Li2MnF6 (space group P-421m) | PBE+U (remark: doubtful: it includes the strain energy of another functional's geometry) | ΔE vs. P42/mnm order 226.0 meV atom⁻¹
BaNi2Sb2O8 (space group R3) | revPBE | net spin moment 0.00 μB/atom
rhombohedral ordered Zn0.5Cd0.5Ga0.5Al1.5O4 (space group #160), (0001) plane strained biaxially by +1.5% | HSE06@PBE | theoretical lowest direct bandgap 4.413 eV
ordered Sn0.5Ge0.5S0.5Se0.5, 2D sheet, in-plane strain: +2%, biaxial | LDA | average nearest-neighbor distance ⟨dNN⟩ 2.519 angstrom | distance between the outermost atomic planes 2.600 angstrom | shortest center-to-vertex distance in the Sn coordination polyhedron 2.536 angstrom | largest Sn–ligand distance in the first coordination shell 2.789 angstrom
Li2O (space group Fm-3m) | GW (G0W0@PBEsol) | theoretical lowest direct bandgap 7.947 eV
tetragonal InAl2N3 (space group #119), in the unit cell of GaAl2N3 | PET-MAD-S 1.6 (machine-learned potential) | frequency of the lowest Γ-point optical mode (negative values denote imaginary frequencies) 157.5 cm^-1
MoReS4, 2D sheet | WC | density of states N(E) averaged over approximately EF ± 0.2 eV 0.546 states/eV per atom
tetragonal CoNiAl2 (space group #123), (001) plane strained biaxially by +2% | LDA | density of states N(E) averaged over approximately EF ± 0.2 eV 0.620 states/eV per atom | average Fermi velocity 3.669 10⁵ m/s | near-EF spin polarization 7.90 % | maximum site-projected spin moment 0.265 Bohr magnetons
Cr3B2Ge (space group P63/mmc) | PBE | cell parameter a 2.962 angstrom | lattice constant c 16.84 angstrom
orthorhombic PtNiSi2 (space group #31), -1.2% strain applied along the [100] axis | PBEsol | cell parameter a 3.457 angstrom | b-axis length 5.362 angstrom | lattice constant c 5.785 angstrom | calculated density 9.599 g/cm³ | average nearest-neighbor distance ⟨dNN⟩ 2.343 angstrom | shortest center-to-vertex distance in the Si coordination polyhedron 2.341 angstrom
MnNiV2O7 (space group C2) | SevenNet-l3i5 (machine-learned potential) (remark: not the ground state) | frequency of the lowest Γ-point optical mode (negative values denote imaginary frequencies) 88.38 cm^-1
SnPtS4, 2D sheet | r²SCAN (remark: doubtful: it includes the strain energy of another functional's geometry) | formation energy per atom -0.50 eV/atom
trigonal MgZn2O3 (space group #164) | rigid-ion Morse (force field) | energy relative to the P3m1 phase -82.83 meV atom⁻¹
cubic BTO, +2% strain applied along the [111] axis | rigid-ion Morse (force field) | mean atomic volume 13.0 A^3/atom; vs measured: unstrained BaTiO3 (Pm-3m): volume = 12.86 Å³/atom (diffraction)
rhombohedral ordered Ga0.5Al0.5Sb (space group #160), (0001) plane strained biaxially by -2% | PET-OMAD-S+D3(BJ) (machine-learned potential) | mean atomic volume 27.1 A^3/atom
Au3AgSn4 (space group P2/m) | PET-OMat-S (machine-learned potential) (remark: without LO-TO splitting) | highest phonon wavenumber at q = 0 (without LO–TO splitting) 177 cm^-1
orthorhombic ordered In0.25Ga0.5Al0.25P (space group #38) | PBEsol | largest Al–ligand distance in the first coordination shell 2.406 angstrom
tetragonal FeCoPt (space group #107) | PBEsol | formation energy per atom -0.05 eV/atom
monoclinic ordered Ge1.5Si1.5N4 (space group #5), (010) plane strained biaxially by +1% | SevenNet-l3i5 (machine-learned potential) | mean atomic volume 10.7 A^3/atom
rhombohedral Sn2Si2CGe3 (space group #160) | PBEsol | mean atomic volume 21.5 A^3/atom
orthorhombic CdCoF4 (space group #65), under +3% shear between [001] and [100] | PBEsol+U | maximum site-projected spin moment 2.836 Bohr magnetons
Y2Ti2O5Te2 (space group I4/mmm), at 4 GPa | rSCAN | theoretical E_gap 0.00 eV
tetragonal SrTaRu2Si2 (space group #99) | r²SCAN (remark: doubtful: it includes the strain energy of another functional's geometry) | formation energy per atom -0.34 eV/atom
Pb2CGe (space group R3m) | PBE | density of states N(E) averaged over approximately EF ± 0.2 eV 0.427 states/eV per atom | average Fermi velocity 8.107 10⁵ m/s